Simulation summary

At the HSE06 level, YZnGaO₄ [#160] shows a heat of formation of -2.45 eV per atom.
At the r2SCAN with independent particles and G0W0's gap, where absorption reaches 1 per μm level, Ca₂GeSiN₄ [#82] (gap: G0W0, wavelength: 589, thickness: 500) shows a photon energy at α = 1 × 10⁴ cm⁻¹ of 5.48 eV.
At the r2SCAN+U level, Be₆Al₂O₉ [#8] shows a calculated smallest direct gap of 6.27 eV.
According to HSE06, TlAg₂AsS₄ [#23] has a calculated smallest direct gap of 1.87 eV.
According to HSE06, NiMnO(PO₄) [#15] has a calculated electronic band gap of 2.39 eV.
Experimentally, Sr2InTaO6 (P21/c) has a band gap of 3.84 eV (powder, diffuse reflectance). At the r2SCANh level, Sr₂InTaO₆ [#87] shows a calculated electronic band gap of 5.81 eV.
At the PBEsol level, RbPbCl₃ [#62] shows a heat of formation of -1.54 eV per atom.
At the r2SCAN+U, by a search for non-collinear orders level, Ag₃FeSc₃RhO₉ [#156] shows a total magnetic moment allowing for noncollinear order of 0.00 μB per formula unit.
At the r2SCAN+rVV10 level, PbMgMn₂O₆ [#148] shows a volume per atom of 12.1 A^3/atom.
Experiment gives Cs2GeF6 (Fm-3m) a density of 4.1 g/cm³ (298 K). At the r2SCAN level, Cs₂GeF₆ [#225] shows a crystal density of 4.16 g/cc, a decomposition energy ΔEd (compound minus competing phases) of -65 meV per atom and a cohesive energy per atom of 4.19 eV per atom.
When SrAu2Ge2 (ThCr2Si2 type, I4/mmm) is measured, the density is 9.89 g/cm³ (X-ray density, X-ray diffraction). At the r2SCAN level, SrAu₂Ge₂ [#129] shows a crystal density of 9.68 g/cc, a cohesive energy per atom of 3.79 eV per atom and a D(EF) of 0.354 per eV per atom.
In the lab, Li2S (Fm-3m) shows a volume of 15.62 Å³/atom (diffraction). According to HSE06, Li2S [P63mc] has a volume per atom of 15.1 A^3/atom.
At the r2SCAN level, BaMnAs₂ [#44] shows a crystal density of 5.51 g/cc, a decomposition energy ΔEd (compound minus competing phases) of 18 meV per atom and a cohesive energy per atom of 3.72 eV per atom.
At the a learned potential, which relaxed it where DFT didn't level, Li₂OsO₄ [#113] shows a MLIP-optimized volume of 9.12 A^3/atom, a formation energy (MLIP relaxation, no DFT) of -1.541 eV per atom and an energy relative to competing phases after MLIP-only relaxation of 31 meV per atom.
According to r2SCAN, Be₃Ti₅Ta₂N₉ [#160] has a decomposition energy ΔEd (compound minus competing phases) of 34 meV per atom.
At the r2SCAN+U level, Sr₃MnO₅ [#123] shows a calculated smallest direct gap of 1.23 eV.